Computed values

[DFT-PBEsol] Al₃Co₂Rh [No. 123]: magnetic moment = 0.00 μB/atom
[DFT (LDA)] FeMgO₃ [No. 148]: magnetic moment = 0.40 μB/atom
[rev-vdW-DF2] SnTe [P63/mmc]: V/N = 32.8 Å3/atom; vs measured: SnTe (Fm-3m): volume 31.45 Å³/atom (diffraction)
[DFT (LDA)] CaPd5 [P6/mmm]: DOS within ~0.2 eV of E_F = 0.833 states/eV per atom
[r²SCANh] Hg₄MgSeTe₄ [No. 82], +1.5% uniaxial strain along [110], other dimensions held: calculated bandgap = 0.44 eV
[DFT-PBE] L10 FeNi [No. 123]: heat of formation = -0.07 eV/atom
[DFT-PBE] Bi₄FeNb₁₀Sb [No. 97]: heat of formation = 0.09 eV/atom
[DFT-PBE] CMo₄N₄Ta [No. 187]: theoretical density = 10.15 g/cm^3, mean NN distance = 2.189 Å, lattice constant a = 2.899 Å, c-axis length = 14.22 Å, ⟨d⟩ from the Mo site to its 6 NNs = 2.194 Å